DFT results

tantalum molybdenum sulfide (TaMo3S8) [Imm2], uniaxial [001] strain of +1%
functional: GFN1-xTB (tight binding)
calculated energy band gap: 0.0 eV

monoclinic tungsten diphosphide, +1.6% [010] uniaxial strain, lateral dimensions fixed
functional: PBEsol
calculated energy band gap: 0.0 eV
measured: unstrained WP2 (Cmc21): band gap = 0 eV (a metal, no gap)

Ir2Pb2O7 pyrochlore, biaxially strained by -1% in the (111) plane
functional: PBEsol
calculated energy band gap: 0.2 eV

Pb2CGe [P6_3mc], uniaxial [1-100] strain of +1.2%
functional: PBE
calculated energy band gap: 0.0 eV

Pb5Cl2Br8 [P4/n]
functional: PBE
calculated energy band gap: 2.6 eV

SrGeSb [R3]
functional: HSE06
calculated energy band gap: 0.0 eV

RbO3Br [R3m], lattice parameters set to CsO3Br values
functional: GW (G0W0@PBE)
calculated energy band gap: 6.7 eV

Pb4SeTe3 [R-3m], uniaxial [11-20] strain of -3%
functional: HSE06
calculated energy band gap: 0.9 eV

magnesium zinc oxide (Mg3ZnO4) [Pm-3m], uniaxial [111] strain of +1.2%
functional: HSE06@PBE
calculated energy band gap: 4.1 eV

GeSi3O8 [P3], uniaxial [0001] strain of -0.8%
functional: HSE06+D3(BJ)
calculated energy band gap: 6.6 eV

Cd4S2SeTe [Pm]
functional: revTPSS
calculated energy band gap: 0.0 eV

high quartz (silicon dioxide)
functional: PBE0@PBE
calculated energy band gap: 8.1 eV
measured: SiO2 (amorphous, fused silica): band gap = 9.0 eV (298 K)